At the rev-vdW-DF2 level, PbHfNAs in P3m1 shows an average DOS within approximately ±0.2 eV of the Fermi level of 0.371 states/eV per atom and a Fermi velocity averaged over the Fermi surface of 7.659 10⁵ m/s.
According to PBE, Zn2AsI in P-6m2 has a DOS(EF) of 0.194 states/eV per atom and a Fermi velocity averaged over the Fermi surface of 5.832 10⁵ m/s.
At the PBE+D3(BJ) level, an atomically thin sheet of Ga2SeS (+3% biaxial strain in its plane) (remark: doubtful) shows an E_vac − E_VBM of 5.74 eV.
At the rSCAN level, Mn2Al2PbSi in P4mm (no spin) shows an average DOS within approximately ±0.4 eV of the Fermi level of 0.840 states/eV per atom.
At the PET-OMat-S (machine-learned potential) level, Mg4CdZnO6 in P-3m1 shows a volume per atom of 10.4 Å³ per atom.
At the PBEsol level, 2H-CuGaO2 in P63/mmc (+3% biaxial strain in the (0001) plane) shows a volume per atom of 11.5 Å³ per atom. Experimentally, unstrained CuGaO2 (R-3m) has a volume of 11.32 Å³/atom (diffraction).
According to r2SCAN, PbGeSeTe in P4/mmm has a volume per atom of 29.0 Å³ per atom.
At the PBE level, Sc2InGaSe6 in R3 shows a volume per atom of 24.6 Å³ per atom.
According to r2SCAN, Ge5SSe2Te2 in P1 (Cm order with 40% unlike pairs) has an E − E(Cm order, 0% unlike pairs) of 0.507 meV/atom.
According to PBEsol, MgSr2TeO6 in P4/mmm (remark: doubtful: it includes the strain energy of another functional's geometry) has an E_form of -2.04 eV atom⁻¹.
According to LDA, WNbSi4 in Cmme (remark: doubtful: it includes the strain energy of another functional's geometry) has an E_form of -0.49 eV atom⁻¹.
At the PBE level, Li2CuS2 in P-4m2 (P-4m2 order with 67% unlike pairs) shows an average DOS within approximately ±0.4 eV of the Fermi level of 0.544 states/eV per atom.
According to GFN1-xTB (tight binding), ZrS2 in P21/c (-0.8% biaxial strain in the (010) plane) (remark: doubtful) has a me* of 2.93 mₑ.
At the PBE+U level, Ho2VFeO6 in P2_1/c shows a unit cell dimension a of 5.304 Å, a b lattice parameter of 5.646 Å, a lattice parameter c of 9.318 Å and a lattice angle β of the conventional cell of 124.5 deg.
According to r2SCAN, an atomically thin sheet of NbWSe4 has an average DOS within approximately ±0.2 eV of the Fermi level of 0.514 states/eV per atom.
According to rev-vdW-DF2, Li2Zn2AlSb in R3m (+1% uniaxial strain along [0001]) has a calculated bandgap of 0.00 eV.